Calculated properties

crystal	space group	system	functional	remark	result	observed
baddeleyite (zirconia)	-	ruthenium replacing zirconium (Ru_{Zr}), 6.25% Ru	HSE06	-	lattice constant a 5.139 Å; lattice constant b 5.166 Å; lattice constant c 5.334 Å; mean distance from the doped site to its 7 nearest neighbours 2.141 Å; change in volume per atom -0.453 %	-
ordered Hf₀.₅Ti₀.₅Mn₂	F-43m	zirconium replacing titanium (Zr_{Ti}), 1 in 4	r2SCAN	doubtful	lattice constant a 6.938 Å; mean distance from the doped site to its 16 nearest neighbours 2.936 Å; change in volume per atom 1.400 %	-
Ti₂Sn	P6₃/mmc	palladium replacing tin (Pd_{Sn}), 1 in 12	r2SCAN	-	lattice constant a 4.715 Å; lattice constant c 5.622 Å; mean distance from the doped site to its 11 nearest neighbours 2.864 Å; change in volume per atom -0.562 %	-
Nb₂TaMo₅W	Cm	-	r2SCAN	doubtful: the k-mesh, or the interpolation on it, may be too coarse	lattice constant a 13.17 Å	-
MnFeSi₂	Fm-3m	gallium replacing silicon (Ga_{Si}), 1 in 16	PBEsol	-	lattice constant a 5.512 Å; mean distance from the doped site to its 8 nearest neighbours 2.426 Å; change in volume per atom 0.896 %	-
KNa₂SbCl₆	R3	rubidium replacing sodium (Rb_{Na}) (site 1 of 2), 1 in 8	PBEsol	-	lattice constant a 7.285 Å; lattice constant c 18.92 Å; mean distance from the doped site to its 6 nearest neighbours 3.143 Å; change in volume per atom 3.047 %	-
Mg₅Y₃	Cmmm	-	r2SCAN	-	lattice constant a 7.693 Å; lattice constant b 10.58 Å; lattice constant c 5.210 Å	-
TiMo₃Se₇Te	P1	bismuth replacing selenium (Bi_{Se}) (site 3 of 7), 1 in 14	r²SCAN+D3(BJ)	-	lattice constant a 3.370 Å; lattice constant b 5.868 Å; lattice constant c 13.54 Å; mean distance from the doped site to its 3 nearest neighbours 2.880 Å; change in volume per atom 1.007 %	-
LaCo₂B₂	I4/mmm	-	r2SCAN	-	lattice constant a 3.583 Å; lattice constant c 10.26 Å; density 7.022 g/cm³; mean distance to the nearest neighbour 2.194 Å; shortest distance between two atoms 1.976 Å	a = 3.616, c = 10.215 Å (powder, X-ray diffraction)
NiAs-type aluminum phosphide	P6₃/mmc	palladium replacing aluminum (Pd_{Al}), 1 in 24	r2SCAN	-	lattice constant a 3.592 Å; lattice constant c 5.722 Å; mean distance from the doped site to its 6 nearest neighbours 2.505 Å; change in volume per atom -0.055 %	-
TlSe-type InGaTe2	I4/mcm	Co substituting for In, 1 in 8	r2SCAN	-	lattice constant a 8.375 Å; lattice constant c 6.802 Å; change in volume per atom -3.668 %	-
CoCu2Al	C2/m	-	r2SCAN	-	lattice constant a 8.882 Å; lattice constant b 2.719 Å; lattice constant c 4.111 Å; density 7.513 g/cm³; mean distance to the nearest neighbour 2.453 Å; β of the conventional cell 108.5 °	-
Nb₂Fe	I4/mcm	-	r2SCAN	-	lattice constant a 6.000 Å; lattice constant c 5.181 Å	-
MoSi2-type Ti₂Pd	-	vanadium replacing titanium, 25% V	r2SCAN	-	lattice constant a 3.071 Å; lattice constant c 9.808 Å; mean distance from the doped site to its 14 nearest neighbours 2.897 Å; change in volume per atom -3.212 %	-
CuAl₃	P-3m1	silicon replacing aluminum (Si_{Al}) (site 3 of 7), 8.33% Si	r2SCAN	-	lattice constant a 2.799 Å; lattice constant c 34.21 Å; mean distance from the doped site to its 12 nearest neighbours 2.757 Å; change in volume per atom -1.027 %	-
bismuth metasilicate	Cmc2₁	-	r2SCAN	-	lattice constant a 15.24 Å; lattice constant b 5.492 Å; lattice constant c 5.339 Å; density 7.819 g/cm³; mean distance to the nearest neighbour 1.896 Å; mean distance from Si to its 4 nearest neighbours 1.636 Å	a = 15.19, c = 5.314 Å (on the paper's own axes)
Ag₂Te₂S	C2/m	-	PBEsol	-	lattice constant a 17.31 Å; lattice constant b 4.237 Å; lattice constant c 7.110 Å; density 6.405 g/cm³; mean distance to the nearest neighbour 2.539 Å; β of the conventional cell 90.31 °	-
MgGa₂Se₂Te₂	P1	-	r2SCAN	-	lattice constant a 5.957 Å; lattice constant b 6.029 Å; lattice constant c 6.982 Å; density 4.707 g/cm³; mean distance to the nearest neighbour 2.511 Å; mean distance from Se to its 3 nearest neighbours 2.489 Å	-
breyite (calcium metasilicate)	P-1	-	HSE06	-	lattice constant a 6.690 Å; lattice constant b 6.737 Å; lattice constant c 9.348 Å	-
ordered Sc₂AsSe₀.₅S₀.₅	P2/m	chlorine replacing sulfur (Cl_{S}), 1 in 4	r2SCAN	-	lattice constant a 6.635 Å; lattice constant b 3.841 Å; lattice constant c 6.648 Å; mean distance from the doped site to its 6 nearest neighbours 2.870 Å; change in volume per atom 0.850 %	-
KZn₄P₃	R-3m	mercury replacing zinc (Hg_{Zn}) (4-fold site), 1 in 16	r2SCAN	-	lattice constant a 4.039 Å; lattice constant c 34.50 Å; mean distance from the doped site to its 4 nearest neighbours 2.652 Å; change in volume per atom 1.953 %	-
LiNb3O8	P21/m	Zn substituting for Li, 1 in 4	r2SCAN	-	lattice constant a 3.817 Å; lattice constant b 8.832 Å; lattice constant c 10.48 Å; mean distance from the doped site to its 3 nearest neighbours 1.861 Å; change in volume per atom 0.135 %	-
Au7Ag2	P-31m	-	r2SCAN	-	lattice constant a 5.026 Å; lattice constant c 7.176 Å	-
tetradymite-type Sb₂SeTe₂	-	yttrium replacing antimony (Y_{Sb}), 1 in 14	HSE06+D3	-	lattice constant a 4.181 Å; lattice constant c 30.45 Å; mean distance from the doped site to its 6 nearest neighbours 2.961 Å; change in volume per atom 0.888 %	-
lanthanum vanadite	Pnma	arsenic replacing oxygen (As_{O}) (5-fold site), 1 in 24	PBEsol	not the ground state	lattice constant a 5.597 Å; lattice constant b 7.747 Å; lattice constant c 5.598 Å; mean distance from the doped site to its 2 nearest neighbours 2.300 Å; change in volume per atom 3.523 %	-
neptunium hexaboride	P4/mmm	-	PBEsol	-	lattice constant a 4.054 Å; lattice constant c 4.055 Å	-
Pt₆NiZn₂	Fmmm	-	r2SCAN	-	lattice constant a 3.886 Å; lattice constant b 11.24 Å; lattice constant c 11.74 Å	-
nickel tantalate	P4₂/mnm	manganese replacing nickel (Mn_{Ni}), 1 in 4	r2SCAN	-	lattice constant a 4.738 Å; lattice constant c 9.137 Å; mean distance from the doped site to its 6 nearest neighbours 2.134 Å; change in volume per atom 1.024 %	-
hexagonal WSi2	P6222	-	r2SCAN	-	lattice constant a 4.580 Å; lattice constant c 6.614 Å	a = 4.614, c = 6.414 Å (CrSi2 type, hexagonal, 300 K)
ZrAuCu₄	F-43m	-	r2SCAN	-	lattice constant a 6.923 Å; density 10.86 g/cm³; mean distance to the nearest neighbour 2.584 Å; mean distance from Cu to its 6 nearest neighbours 2.448 Å	-
As₃Se₂	R-3m	-	r²SCAN+D3(BJ)	-	lattice constant a 3.657 Å; lattice constant c 29.05 Å	-
MgZn₂P₂	P-3m1	-	HSE06	-	lattice constant a 3.944 Å; lattice constant c 6.488 Å; density 4.123 g/cm³; mean distance to the nearest neighbour 2.485 Å; shortest distance between two atoms 2.415 Å	-